First-principles data

Crystal	Space group	System	measured	Theory	Remark	Average volume per atom [Å^3/atom]
monoclinic Ca$_{2}$GeO$_{4}$ (calcium orthogermanate)	No. 14	-	Ca2GeO4 (Pnma): volume = 14.46 Å³/atom (295 K, diffraction)	MACE-MPA-0 (machine-learned potential)	-	14.9
trigonal Sc$_{2}$YLaO$_{6}$	No. 164	-	-	PBEsol	-	14.0
BAlNSb	Pmm2	-	-	PBEsol	-	14.5
hexagonal Nb$_{3}$Al$_{3}$N$_{8}$	No. 174	-	-	LDA	-	13.5
orthorhombic Ti$_{2}$HfPb$_{3}$O$_{9}$	No. 65	-	-	r2SCAN	-	12.9
tetragonal Rh$_{2}$LaAs$_{2}$	No. 129	-1.5% biaxial strain parallel to (001)	-	vdW-DF	-	20.0
trigonal TaZr$_{3}$Hf$_{2}$N$_{6}$	No. 156	-3% biaxial strain parallel to (0001)	-	r2SCAN	-	11.1
rutile VO2	P42/mnm	-	volume = 9.77 Å³/atom (diffraction)	PBEsol	doubtful	9.6
monoclinic SiC (silicon carbide)	No. 8	-	SiC (R3m): volume = 10.33 Å³/atom (diffraction)	PBEsol	-	10.4
orthorhombic magnesium silicon nitride	No. 33	-	-	SevenNet-l3i5 (machine-learned potential)	-	10.9
cubic ordered InSb$_{0.75}$P$_{0.25}$	No. 215	+1.5% strain applied along the [110] axis	-	r2SCAN	-	32.9
wurtzite CdTe	P63mc	started as wurtzite	CdTe (F-43m): volume = 34.01 Å³/atom (diffraction)	r2SCAN	-	35.3
W3NbS8	P-6m2	-1.5% biaxial strain in the (0001) plane	-	PBE+D3(BJ)	-	17.2
monoclinic HgMg$_{5}$O$_{6}$	No. 12	-	-	PBE	-	10.6
spinel mercury indium sulfide	-	-	volume = 22.57 Å³/atom (diffraction)	MACE-MPA-0 (machine-learned potential)	-	24.0
orthorhombic FeMnP$_{2}$	No. 26	-	-	PBEsol	-	11.0
tetragonal SiO$_{2}$ (silica)	No. 141	-	SiO2 (P3221): volume = 12.58 Å³/atom (298 K, diffraction)	revPBE	-	8.9
cubic PtVSi	No. 216	-	-	PET-OMat-S (machine-learned potential)	-	16.5
trigonal Mo$_{3}$Ti$_{2}$NbN$_{6}$	No. 156	-	-	r2SCAN	-	10.0
η-InCu$_{2}$	No. 194	-	-	WC	-	14.8
orthorhombic Cd$_{3}$SnS$_{4}$	No. 65	-	-	PBEsol	-	20.7
β-silver tetraiodomercurate	-	-	volume = 36.01 Å³/atom (diffraction)	revPBE+D3(BJ)	-	36.1
trigonal CdSiNSb	No. 156	+1.5% strain applied along the [1-100] axis	-	PW91	-	22.0
InLiO	P4/mmm	-	-	PBEsol	-	13.2
monoclinic Sn$_{2}$CoRu	No. 4	+0.5% biaxial strain parallel to (010)	-	SevenNet-0 (machine-learned potential)	-	17.0
tetragonal SnMgO$_{2}$	No. 129	-	-	r2SCAN+rVV10	-	16.9
monoclinic W$_{5}$Nb$_{2}$	No. 12	-1.5% biaxial strain parallel to (010)	-	PBEsol	-	15.9
tetragonal ordered ZrGe$_{0.5}$Si$_{0.5}$O$_{4}$	No. 82	-3% biaxial strain parallel to (001)	-	CHGNet 0.3.0 (machine-learned potential)	-	10.3
rhombohedral GaIn$_{3}$Sc$_{3}$N$_{7}$	No. 160	+2.25% biaxial strain parallel to (0001)	-	PBEsol	-	11.9
cubic TiSi$_{2}$ (titanium disilicide)	No. 225	-	TiSi2 (Fddd): volume = 14.14 Å³/atom (diffraction)	vdW-DF-cx	-	17.6
hexagonal VMoS$_{4}$	No. 187	-2.4% biaxial strain parallel to (0001)	-	PBE+D3(BJ)	-	16.2
HfZr2NbO8	P-4m2	+3% uniaxial strain along [100]	-	PBEsol	-	10.9